DFT results

Calculations on a neutral Ge vacancy (next to 2 Ge, 3 Si and 5 W) in WGeSi (Cm) (36-atom cell, from the pure elements) with PBEsol yield a formation energy of 1.87 eV.

With LDA, we obtain for PdCo3 (Pmm2) a lattice constant a of 2.539 Å, a lattice constant b of 4.033 Å and a lattice constant c of 4.383 Å.

Calculations on trigonal tellurium(0001) (17.9 Å thick film) with PBEsol yield a work function of 4.76 eV. In experiments on Te (P3121), the work function is 4.95 eV.

With PBE+D4, we obtain for ordered Ba0.5Sr0.5 (Pm-3m) a volume of 59.9 Å³ per atom.

With LDA, we obtain for the (110) surface of CdO (F-43m) (3.5 Å film) an ionization potential of 6.07 eV.

With r2SCAN, we obtain for a neutral selenium-on-cadmium antisite (Se_Cd) (site 1 of 6) in Cd6SSe3Te2 (P3m1) (pure-element reservoirs, 36-atom supercell) a formation energy of 3.70 eV.

Calculations on a neutral arsenic-on-gallium antisite (As_Ga) in GaIn3PAs3 (Pmm2) (supercell of 32 atoms) with PBEsol yield a mean outward shift of the defect site's first shell of neighbours of 0.108 Å and a largest shift of a host atom of 0.135 Å.

With RPBE, we obtain for Ag2Li(0001) (P-3m1) (20.5 Å thick film) a surface energy of 0.39 J/m².

Calculations on pyrite-type zinc diselenide(110) (Pa-3) (4.4 Å thick film) with PBE0@PBE yield an ionization potential of 6.27 eV.

Calculations on a 2D slab of HfSSe (P3m1) (layer count 5) with r2SCAN (remark: doubtful) yield an electron affinity of 5.03 eV.

Calculations on nitrogen-site carbon (C_N) (next to 1 Ge and 3 Si) in GeSi2N4 (Imma) (1 in every 16 substituted) with r2SCAN yield a lattice constant a of 5.604 Å, a lattice constant b of 5.619 Å, a lattice constant c of 7.921 Å, a mean distance from the doped site to its 4 nearest neighbours of 1.944 Å and a change in volume per atom of 1.180 %.

With rev-vdW-DF2, we obtain for a neutral tungsten-on-selenium antisite (W_Se) (site 1 of 3) in ordered WS0.5Se1.5 (P-3m1) (pure-element reservoirs, 36-atom supercell) a formation energy of 5.78 eV.

Calculations on magnesium-site yttrium (Y_Mg) in ordered Mg0.5Zn0.5O (Pmc21) (1 in every 8 substituted) with PBEsol (remark: doubtful) yield a substitution energy of -0.66 eV.

With PBE, we obtain for TiTaB4 (P6/mmm) a density of states within about 0.4 eV of the Fermi level of 0.244 states/eV per atom.

With PBEsol, we obtain for fcc copper(111) (10.3 Å thick film) a density of states within about 0.2 eV of the Fermi level of 0.316 states/eV per atom.

Calculations on hcp cobalt(10-10) (6.4 Å thick film) with RPBE yield a net magnetic moment of 1.70 μB per atom.

Calculations on a neutral germanium monovacancy (V_Ge) (site 1 of 5) in Si6CGe5 (P3m1) (supercell of 36 atoms) with PBE yield a density of states within about 0.4 eV of the Fermi level of 0.217 states/eV per atom.

With PBE+D3(BJ), we obtain for W2S3Se (Pm) a formation energy of -0.85 eV per atom.

With PBE, we obtain for chalcopyrite copper aluminum disulfide(110) (7.5 Å thick film) a calculated band gap of 1.79 eV. As measured, bulk CuAlS2 (chalcopyrite, I-42d) has a band gap of 3.5 eV.

Calculations on the (100) surface of Mn2AlB2 MAB phase (Cmmm) (8.6 Å film) with PBEsol yield a calculated band gap of 0.00 eV. As measured, bulk Mn2AlB2 (Cmmm) has a band gap of 0 eV (metallic, no gap).

With PBEsol, we obtain for Ni5Pd(100) (C2/m) (7.5 Å thick film) a surface energy of 2.44 J/m².

Calculations on AlB2-type lutetium disilicide with r2SCAN yield a density of states within about 0.4 eV of the Fermi level of 0.447 states/eV per atom.

With PBE, we obtain for NbTa2C3 (P-3m1) a formation energy of -0.64 eV per atom.

With PBEsol, we obtain for Fe2Sr3O5 (Immm) a density of states within about 0.2 eV of the Fermi level of 0.493 states/eV per atom, a spin polarisation near the Fermi level of -69.66 %, a shear modulus (Hill average) of 66.39 GPa, a Young's modulus (Hill average) of 163.9 GPa and a largest spin moment on one atom of 2.124 μB. In experiments on it, the ordered moment is 2.76 μB (for Fe, at 1.4 K, by neutron diffraction, on a powder).

Calculations on AlB2-type chromium diboride (P6/mmm) with optB86b-vdW yield a net magnetic moment of 0.21 μB per atom.

With LAK, we obtain for a sheet of SnSSe (P3m1) (2 layers) a hole mass (harmonic mean over directions) of 0.471 m_e.

Calculations on the (110) surface of AgSe (F-43m) (8.3 Å film) with PBEsol yield a work function of 5.68 eV.

Calculations on ordered Cd0.5Zn0.5O(11-20) (P3m1) (6.8 Å thick film) with LDA yield a calculated band gap of 0.89 eV.

Calculations on a neutral indium-on-aluminum antisite (In_Al) in ordered In0.5Al0.5Sb (P-4m2) (pure-element reservoirs, 32-atom supercell) with PBEsol (remark: doubtful) yield a formation energy of 0.07 eV.

Calculations on a 2D slab of 3R-niobium disulfide (R3m) (layer count 4) with PBEsol yield a work function of 6.27 eV.

Calculations on a neutral oxygen monovacancy (V_O) (site 1 of 4) in Hf7Ba2O16 (R-3) (pure-element reservoirs, 25-atom supercell) with SevenNet-0 (machine-learned potential) yield a formation energy of 7.36 eV.

Calculations on the (010) surface of cotunnite (PbCl2) (Pnma) (4.5 Å film) with PBEsol yield a surface energy of 0.09 J/m².